{"formula": "rhombohedral indium monoselenide", "case": "[0001] axis strained by +3%, remaining dimensions unchanged", "xc": "optB88-vdW", "min. optical phonon freq. at Γ (imag. as negative) [cm-1]": 39.80}
{"formula": "TiSiS₂", "sg": "Pmm2", "case": "+0.5% uniaxial strain parallel to [100]", "xc": "PBE+D3(BJ)", "mean atomic volume [A^3/atom]": 16.5}
{"formula": "HfN", "sg": "F-43m", "xc": "RPBE", "ΔEf [eV per atom]": -1.51, "lab value": "HfN (cubic, Fm-3m): formation enthalpy -88.24 kcal/mol"}
{"formula": "Ti3C2Si", "sg": "P63/mmc", "case": "-0.5% uniaxial strain along [1-100]", "xc": "r2SCAN", "mean atomic volume [A^3/atom]": 12.0, "lab value": "unstrained Ti3C2Si (P63/mmc): volume 12.06 Å³/atom (diffraction)"}
{"formula": "Zn₄S₂SeTe", "sg": "Pmm2", "case": "-1% (010) biaxial strain", "xc": "PBEsol", "remark": "doubtful", "direction-averaged optical dielectric constant": 7.340, "static refractive index n(0) averaged over directions": 2.709}
{"formula": "SrTi2GeO6", "sg": "P4/mmm", "case": "at 2 GPa", "xc": "PBEsol", "calculated bandgap [eV]": 1.98}
{"formula": "InOF", "sg": "Fddd", "xc": "HSE06@PBE", "calculated bandgap [eV]": 2.78}
{"formula": "CrMo₅Zr₂N₈", "sg": "P2/m", "case": "at 9 GPa", "xc": "r2SCAN", "electronic density of states near the Fermi level (within about 0.4 eV) [states/eV per atom]": 0.431}